Simulation summary

PET-OMat-S (machine-learned potential) predicts that ZrAgSb in Pnma, No. 62 has a softest optical mode frequency at q = 0 (negative if unstable) of 42.17 1/cm.

DD-RSH-CAM gives selenium dioxide in P4₂/mbc, No. 135 a lowest photon energy hν with α ≥ 10 μm⁻¹ of 6.784 eV, a spectral reflectance at 589 nm of 9.600 %, an index of refraction at 589 nm of 1.898, a k at 589 nm of 0.000, an index of refraction at 193 nm of 2.478 and a k at 193 nm of 0.000. Experiment gives it a refractive index of 1.76 (at 589 nm).

PBEsol predicts that ZrNiGe₄ in P4/mmm, No. 123 has a formation energy from the elements of -0.3 eV per atom.

r²SCAN gives Gd₂Mn₂O₇ in C2/m, No. 12 (with the lattice vectors of Gd₂Ti₂O₇) a net magnetization of 1.8 Bohr magnetons per atom.

PBEsol predicts that Co₅Al₇ in Amm2, No. 38 (applied [100]–[010] shear of +1.5%) has an electronic DOS in a window of about ±0.4 eV centered on the Fermi energy of 0.820 states/eV per atom, a spin polarisation in the vicinity of the Fermi level of -10.44 %, a maximum site-projected spin moment of 0.295 μB, an E(ε) − E(0) of 0.951 meV per atom and a σ_shear of 1.626 GPa.

GW (G₀W₀@r2SCAN) predicts that MgHg3S4 in C2/m (on the lattice of MgHg3Se4) has a computed E_g (direct) of 1.978 eV.

PET-OMat-S (machine-learned potential) predicts that CaAgBi in P6₃mc, No. 186 (pressure: 2 GPa) has a volume per atom of 26 Å³ per atom.

HSE06 gives Mg4SnSe5 in R-3m a computed E_g (direct) of 2.003 eV.

r²SCAN predicts that Sc₂MnCuIn₄ in Amm2, No. 38 (remark: doubtful: it includes the strain energy of another functional's geometry) has a formation energy from the elements of -0.3 eV per atom.

r²SCAN predicts that nickel digermanide in Cmce, No. 64 (under biaxial strain of -2% in the (010) plane) has a cell parameter a of 10.62 angstrom, a cell length b of 5.821 angstrom, a cell length c of 5.609 angstrom, a crystallographic density D_x of 7.815 g cm⁻³, a mean NN distance of 2.460 angstrom and a shortest Ge nearest-neighbour distance of 2.455 angstrom. When NiGe2 (Cmce) is measured, a = 10.83, b = 5.763, c = 5.762 Å (on the paper's own axes).

r²SCAN gives Cu₂CrGeSe₄ in I4̄2m, No. 121 an electronic DOS in a window of about ±0.2 eV centered on the Fermi energy of 0.352 states/eV per atom, a spin polarisation in the vicinity of the Fermi level of 96.10 % and a maximum site-projected spin moment of 3.731 μB.

PBEsol gives L21 FeCo₂Ge (under biaxial strain of -3% in the (110) plane) a volume per atom of 11 Å³ per atom.

r²SCAN gives Ba2Na3Se2Te2 in I4/mmm a volume per atom of 33 Å³ per atom.

rev-vdW-DF2 predicts that Bi2STe2 in Cm has a formation energy from the elements of -0.2 eV per atom.

r²SCAN gives Ga₄PAsSb₂ in Amm2, No. 38 (pressure: 0.5 GPa) a volume per atom of 25 Å³ per atom.

SevenNet-l3i5 (machine-learned potential) predicts that YPt₂P₂ in P4/nmm, No. 129 has a softest optical mode frequency at q = 0 (negative if unstable) of -58.90 1/cm.

PBEsol gives BaCo₂Si in P6₃/mmc, No. 194 a volume per atom of 19 Å³ per atom.

HSE06 predicts that Sc₂NbVO₈ in I4̄m2, No. 119 has a computed band gap of 4.6 eV.

WC gives ordered Sn₀.₁₂₅Si₀.₈₇₅ in P4̄m2, No. 115 a volume per atom of 22 Å³ per atom.

vdW-DF-cx gives thortveitite-type indium germanate (under biaxial strain of -2.4% in the (100) plane) an E(ε) − E(0) of 7.518 meV per atom and an avg. in-plane stress (+ = tension) of -3.867 GPa.

PBEsol gives Pd4Cu3Ga in Pmmm a volume per atom of 13 Å³ per atom.

PBEsol predicts that ZnZrPd₂ in P6₃/mmc, No. 194 has a formation energy from the elements of -0.7 eV per atom.

PBEsol predicts that CsBaI₃ in Cmcm, No. 63 has an electron effective mass of 0.67 m_0.

r²SCAN predicts that CsCoCrO₄ in Pmmn, No. 59 has a maximum site-projected spin moment of 2.380 μB.